rhodochrosite (manganese carbonate)
functional: B3LYP
volume: 10.6 Å³/atom
lab value: volume = 10.28 Å³/atom (diffraction)

α-lithium oxide
functional: DFT-LDA
elastic constant C33: 230 GPa
elastic constant C44: 67.7 GPa
elastic constant C66: 67.7 GPa
lab value: C44 = 67 GPa

CdI2-type cobalt(II) bromide
functional: HSEsol
volume: 25.5 Å³/atom

HfB<sub>2</sub>O<sub>5</sub> [P2<sub>1</sub>/c]
functional: vdW-DF2
calculated least direct gap: 4.36 eV

hexagonal sodium antimonide
functional: vdW-DF-cx
formation energy: -0.44 eV/atom
lab value: formation enthalpy = -219.5 kJ/mol (298 K)

GdScS<sub>3</sub> [Pnma]
functional: r²SCAN+D4
spin moment of Gd: 6.97 μB

V2CAs [P63/mmc]
functional: r²SCAN+rVV10
cohesive energy: 5.81 eV per atom

K2NiF4-type strontium orthotitanate
functional: revPBE+D3
highest phonon at Γ with LO-TO splitting: 721 cm⁻¹

lutetium monosilicide (LuSi) [Cmcm]
functional: rev-vdW-DF2
formation energy: -0.80 eV/atom

lithium fluoride (LiF)
functional: B3LYP
lattice constant a: 4.023 Å
lab value: a = 4.025 Å (rock salt)

KCu4AsS4 [P21]
functional: SCAN
formation energy: -0.47 eV/atom

Cs<sub>2</sub>AgF<sub>4</sub> [Cmce]
functional: r²SCAN+D4
volume: 21.0 Å³/atom
lab value: Cs2AgF4 (I4/mmm): volume = 21.27 Å³/atom (diffraction)

corundum-type vanadium sesquioxide [R-3c]
functional: HSE06 hybrid DFT
lattice constant a: 5.014 Å
lattice constant c: 13.861 Å
lab value: a = 4.99, c = 13.98 Å (karelianite)

rock-salt thorium monocarbide
functional: PBE0
formation energy: -0.40 eV/atom
lab value: formation enthalpy = -125.6 kJ/mol (298 K)

P2Se5 [P21/c]
functional: revPBE
remark: it relaxed far from the starting structure
volume: 62.4 Å³/atom
lab value: volume = 26.97 Å³/atom (295 K, diffraction)

cobalt phosphorus trisulfide (CoPS<sub>3</sub>) [C2/m]
functional: DFT (PBEsol)
net magnetic moment: 0.00 μB/atom

half-Heusler TiNiSn [F-43m]
functional: LAK
elastic constant C33: 231 GPa
elastic constant C44: 76.1 GPa
elastic constant C66: 76.1 GPa

iron oxychloride (FeOCl) [Pmmn]
functional: rev-vdW-DF2
isotropic shear modulus: 24.2 GPa
isotropic Young's modulus: 60.3 GPa
isotropic Poisson's ratio: 0.243
elastic constant C11: 126 GPa
elastic constant C12: 52.1 GPa
elastic constant C13: 14.6 GPa

TeCl4 [C2/c]
functional: PET-OMat (a learned potential that was trained on PBE), at its own relaxed structure and not DFT's
formation energy: -0.61 eV/atom
lab value: formation enthalpy = -326.4 kJ/mol (298 K)

chalcopyrite zinc silicon phosphide [I-42d]
functional: B3LYP
formation energy: -0.41 eV/atom
lab value: formation enthalpy = -123.9 kJ/mol

Mn3B4 [Immm]
functional: r²SCANh
formation energy: -0.24 eV/atom
lab value: formation enthalpy = -236.4 kJ/mol, or -0.35 eV/atom (orthorhombic, 298 K)

Mn<sub>3</sub>Ta<sub>2</sub>O<sub>8</sub> [I4<sub>1</sub>/a]
functional: revTPSS
lattice constant a: 11.231 Å
lattice constant c: 9.792 Å
lab value: a = 11.273 Å (tetragonal anion-deficient fluorite-related, 300 K, powder neutron diffraction)

A15 triniobium aluminide
functional: r2SCAN meta-GGA
cohesive energy: 5.95 eV per atom

LiCu<sub>3</sub>TiS<sub>4</sub> [P-43m]
functional: optB88-vdW
calculated band gap: 1.53 eV
lab value: band gap = 2.23 eV (powder, diffuse reflectance)

calcium oxide (CaO)
functional: B3LYP
highest phonon at Γ with LO-TO splitting: 563 cm⁻¹
LO phonon at Γ: 563 cm⁻¹
lab value: zone-centre LO phonon = 575 cm⁻¹ (cubic, infrared reflectance)

SrSn2Se4 [Fdd2]
functional: r²SCANh
remark: it relaxed far from the starting structure
calculated band gap: 2.12 eV

inverse spinel nickel ferrite [Imma], on the r2SCAN+U structure
functional: PBEsol with its own U and V
spin moment of Fe: 3.90 μB
lab value: NiFe2O4 (inverse spinel, Fd-3m): ordered moment = 4.73 μB (for Fe, octahedral B site, neutron diffraction)

orthorhombic praseodymium scandate, on the r2SCAN structure
functional: r²SCAN with independent particles and HSE06's gap, at 589 nm
refractive index: 2.08
birefringence: 0.0488
lab value: PrScO3 (Pnma): refractive index = 2.15 (film, at 400 nm, ellipsometry)

pyrite-type rhodium diselenide
functional: r²SCAN+D3
lattice constant a: 6.018 Å
lab value: a = 6.002 Å (pyrite, 66.7 at.% Se, X-ray powder diffraction)

calcium fluoride phosphate (Ca<sub>5</sub>(PO<sub>4</sub>)<sub>3</sub>F) [P6<sub>3</sub>/m]
functional: AM05
elastic constant C33: 173 GPa
elastic constant C44: 32.3 GPa
elastic constant C66: 47.0 GPa
lab value: C33 = 180.5 GPa (fluorapatite, single crystal, 298 K, natural crystal, ultrasonic pulse superposition), C44 = 41.5 GPa (fluorapatite, single crystal, 298 K, natural crystal, ultrasonic pulse superposition), C66 = 49.5 GPa (fluorapatite, single crystal, 298 K, natural crystal, ultrasonic pulse superposition)

SrMn<sub>2</sub>As<sub>2</sub> [P-3m1]
functional: HSEsol
calculated least direct gap: 1.93 eV

Fe<sub>2</sub>MnGa [Fm-3m]
functional: r²SCAN+D3
remark: in its own antiferromagnetic order
net magnetic moment: 0.00 μB/atom